Simulation summary

Compound, Symmetry, Method, Volume [Å³ per atom], measured
La5 Sc1, P-62m, r²SCAN, 36, -
Rb2LiAlF6, R-3m, r²SCAN, 13, -
U6O11, Cm, r²SCAN+U, 15, -
Ac1 Ca1 O6 Pu1, P-31c, r²SCAN+U, 16, -
Ca1 Rh4 Zn8, I4/mmm, r²SCAN, 15, -
Np2 O7 Sr2, P2_1/m, r²SCAN+U, 16, -
Ca1 Sc3 Se4, Cmmm, r²SCAN, 22, -
Ac1 Cl6 K1 Li2, R3, r²SCAN+rVV10, 24, -
Sr2CaZn3, P4/mmm, r²SCAN, 28, -
C7 Cr2 Y5, Cmmm, r²SCAN, 14, -
Ga7 Ni2 Y3, Cmmm, r²SCAN, 18, -
C14H13ClN2PdS, P-1, r²SCAN+rVV10, 10, -
Ag3 La4 Sc1, Pmmm, r²SCAN, 28, -
Ca1 La2 P2, P4/mbm, r²SCAN+rVV10, 26, -
Pd4 Si1 Y1, Cmmm, r²SCAN, 17, -
Cu1 K4 O12 Pu3, Im-3m, r²SCAN, 15, -
Se3 Ta2 Te1, P-6m2, r²SCAN+rVV10, 24, -
C5H7N3OS, P-1, r²SCAN+rVV10, 10, "volume = 10.35 Å³/atom (293 K, diffraction)"
Ac3ZnGe, C2/m, r²SCAN, 34, -
ScRu2P2, I4/mmm, r²SCAN, 15, -
PdAu2Bi4, C2/m, r²SCAN+rVV10, 26, -
ZrMoB3, Cmcm, r²SCAN, 10, -
Ag2PbNpI8, P-1, r²SCAN+U, 42, -
In3(BF4)F2, Cmcm, r²SCAN+rVV10, 19, -